Calculated properties

compound, symmetry, system, theory, remark, result, experiment
ScAlO3, #155, -1.2% uniaxial deformation along [0001], PBE, doubtful, conduction-band effective mass 1.87 m_0, -
Al2PAs, #31, -, PBEsol, -, static relative permittivity 11.1, -
TiSiC2, #156, "(0001) biaxial strain, ε = -1.5%", LDA, -, conduction-band effective mass 0.91 m_0, -
Ti2Ta2NbNi5, #123, -, PBE, doubtful: it includes the strain energy of another functional's geometry, E_f -0.21 eV atom⁻¹, -
Na3AsSe4, #114, -, r2SCAN, -, computed band gap 0.74 eV, -
SnPbGe2, Pmm2, +0.8% uniaxial strain along [001], PBE, -, longest center-to-vertex distance in the Sn coordination polyhedron 2.922 Å; mean ε_trans -0.253 %, -
TaV2NbSi4, #47, pressure: 4 GPa, PBEsol, -, cell volume per atom 13.8 Å3/atom, -
BaPbZr2O6, #25, sheared by +2.25% between the [001] and [100] axes, PBE, -, strain energy 1.208 meV atom⁻¹; shear component of the stress tensor 1.153 GPa, -
Ga2AlSb3, #119, "(001) biaxial strain, ε = -3%", MACE-MPA-0 (machine-learned potential), without LO-TO splitting, highest Γ-point phonon frequency 301 cm⁻¹, -
NiTe, #194, -, revTPSS, -, electronic DOS in a window of about ±0.2 eV centered on the Fermi energy 0.584 states/eV per atom, -
NbVMoSi6, #3, -, PBE, -, ρ 5.489 g/cm3; mean nearest-neighbour (NN) spacing 2.519 Å; unit cell dimension a 4.672 Å; b-axis lattice constant 6.488 Å; cell parameter along the c axis 4.682 Å; cell angle beta (conventional cell) 119.5 degrees, -
cubic LaAlO3, Pm-3m, -1.2% biaxial strain in the (111) plane, PBEsol, -, cell volume per atom 10.5 Å3/atom, unstrained LaAlO3 (Pm-3m): volume 11.08 Å³/atom (diffraction)
ScTaO4, #119, -1.5% uniaxial deformation along [100], r2SCAN, doubtful, conduction-band effective mass 0.52 m_0, -
In2AlTe2S2, P3m1, at 3 GPa, PBE+D3(BJ), doubtful, cell parameter along the c axis 12.24 Å, -
LiRh3, #44, "(100) biaxial strain, ε = -1.6%", PBE, doubtful, strain energy 7.981 meV atom⁻¹, -
Ag3Al5, #38, +2.25% uniaxial deformation along [001], PBEsol, -, longest center-to-vertex distance in the Al coordination polyhedron 2.917 Å; mean ε_trans -0.804 %, -
La2TiRuO6, #123, pressure: 8 GPa, r2SCAN, -, cell volume per atom 11.9 Å3/atom, -
Cd4P6ICl, C2, -, PBE, -, hole effective mass mh* harmonically averaged over directions 0.517 m_0, -
KLiAu2S2, #38, "under biaxial strain of +1.6% in the (001) plane, other dimensions fixed", PBE, -, lowest optical-branch frequency at the BZ center (negative for an imaginary mode) -189.8 cm⁻¹, -
Mg3ZnO4, #47, -3% uniaxial deformation along [100], PBEsol, -, "lowest optical-branch frequency at the BZ center (negative for an imaginary mode) 160.4 cm⁻¹; relative permittivity εr (electronic contribution, averaged over directions) 3.597", -
Cu4SnSiO8, #10, "(001) biaxial strain, ε = -3%", PET-OMat-S (machine-learned potential), -, strain energy 15.83 meV atom⁻¹; direction-averaged in-plane stress σip (positive for tension) -8.306 GPa, -
Hf3Ti2Ga3, #193, -, BLYP, -, computed band gap 0.00 eV, -
Sb2TaReO8, #82, -, PBE, -, unit cell dimension a 5.290 Å; cell parameter along the c axis 11.34 Å; ρ 7.729 g/cm3; mean nearest-neighbour (NN) spacing 1.961 Å, -
CuGaBr4, #10, -, MACE-MPA-0+D3(BJ) (machine-learned potential), -, cell volume per atom 25.3 Å3/atom, -